tetragonal perovskite SrHfO$_3$ / PBEsol (remark: doubtful: it includes the strain energy of another functional's geometry) / formation energy -3.60 eV/atom; vs expt.: SrHfO3 (Pnma): formation enthalpy -1784 kJ/mol, or -3.697 eV/atom (298 K, Kubaschewski's thermochemical tables)
In2 O6 Sn3 (I4/mmm) / AM05 (remark: doubtful: it includes the strain energy of another functional's geometry) / formation energy -1.03 eV/atom
C2 Nb1 Zr1 (R-3m) / r2SCAN (remark: doubtful: it includes the strain energy of another functional's geometry) / formation energy -0.90 eV/atom
Co1 Hf1 Si2 (Pmmm) / PBE / formation energy -0.35 eV/atom
AlBP2 (Pmma) / PET-OMat-S (machine-learned potential) (remark: doubtful: it includes the strain energy of another functional's geometry) / formation energy 0.15 eV/atom
Ag1 Co2 Cu1 (R3m) / PBEsol / formation energy 0.22 eV/atom
Al2 Co1 Ni1 (P4/mmm) / r2SCAN (remark: doubtful: it includes the strain energy of another functional's geometry) / formation energy -0.59 eV/atom
zinc-blende ZnS (F-43m) / PBEsol / formation energy -0.82 eV/atom; vs expt.: formation enthalpy -205 kJ/mol (zincblende, 298 K)
Cr3 Fe3 Sn2 (P-6m2) / MACE-MPA-0 (machine-learned potential) / formation energy 0.20 eV/atom
C4 Ta3 Zr1 (C2/m) / PBEsol / formation energy -0.75 eV/atom
Bi2 O6 Pt1 Sn1 (R-3) / PBE (remark: doubtful: it includes the strain energy of another functional's geometry) / formation energy -0.90 eV/atom
Ge1 Sn1 (P6$_3$mc) / WC / formation energy 0.04 eV/atom